evGW0@r2SCAN gives Na3Ba3As2Bi (space group P-62m) (at 4.5 GPa) a calculated VBM–CBM gap of 1.43 eV.

As measured, AgCNS (C2/c) has a band gap of 3.4 eV (powder, nanostructure, diffuse reflectance). DFT (PBEsol) gives AgCNS (space group C2/c) (+3% uniaxial strain along [100]) a calculated VBM–CBM gap of 2.26 eV.